* γ′-Cu3Al(102) surface: r²SCAN work function 4.77 eV
* GeTe2Se2S6O18F6 in P-1: G0W0 with the Bethe-Salpeter equation (from r2SCAN) calculated optical gap by G0W0 and the Bethe-Salpeter equation 2.25 eV, energy of the lowest direct exciton by G0W0 and the Bethe-Salpeter equation 2.25 eV, calculated binding energy of the exciton that the optical gap counts 1.48 eV
* Ca2HgGe in Fm-3m: r²SCAN magnetic moment 0.00 μB per atom
* Ba3AlSb3 in Cmce: r2SCAN+rVV10 calculated band gap 0.72 eV
* Ca2Sn3O8 in C2/m: r²SCAN bulk modulus 122 GPa
* ZnIn2GeN4 in Pmn21: r2SCAN+rVV10 magnetic moment 0.00 μB per atom
* SrYHf2N4 in Imma: r2SCAN, for the best-conducting or the mean polarisation photon energy at which transitions between bands give an ε2 of 1 for the best-conducting or the mean polarisation 1.13 eV, energy of the lowest plasmon for the best-conducting or the mean polarisation 1.78 eV
* Ru3V2O10 in P42/mnm: r²SCAN magnetic moment 0.00 μB per atom
* TaBO4 in I41/amd, temperature: 300: Boltzmann equation in PET-MAD, on a structure that the potential relaxed and DFT didn't mean lattice thermal conductivity at 300 K by the Boltzmann equation in a learned potential 40.32 W/(m K), lattice thermal conductivity in its best direction at 300 K by the Boltzmann equation in a learned potential 46.41 W/(m K), lattice thermal conductivity in its worst direction at 300 K by the Boltzmann equation in a learned potential 37.28 W/(m K), ratio of the best direction's lattice thermal conductivity to the worst's at 300 K by the Boltzmann equation in a learned potential 1.24, mean lattice thermal conductivity with one isotope of each element at 300 K by the Boltzmann equation in a learned potential 40.47 W/(m K), mean width of the phonons, as a share of their frequency, at 300 K by the Boltzmann equation in a learned potential 0.70 %
* ZnAlBiTe in P3m1: G0W0 with spin-orbit coupling calculated band gap 0.66 eV
* ordered InAs0.75P0.25 in Pmm2: r2SCAN+rVV10 lowest optical vibration at Γ 50 cm⁻¹, highest vibration at Γ, with the longitudinal shift 322 cm⁻¹, polar coupling factor 1/ε∞ − 1/ε0 0.0160
* Hg3TeO6 in Ia-3d: r2SCAN+rVV10 density 8.98 g/cm³, energy above competing phases 62 meV/atom, cohesive energy 2.88 eV/atom
* Tl3LaIn6Sn6Te18 in R32: r2SCAN+rVV10 formation energy -0.40 eV per atom
* Magnéli phase V4O7: r2SCAN+U formation energy -2.50 eV per atom; vs lab value: formation enthalpy = -2692 kJ/mol, or -2.536 eV/atom (powder, 298.15 K, combustion calorimetry)
* NaAgCu2O4 in C2/m: r2SCAN+U volume 11.7 Å³ per atom
* Tl3IO6 in R3: HSE calculated band gap 2.80 eV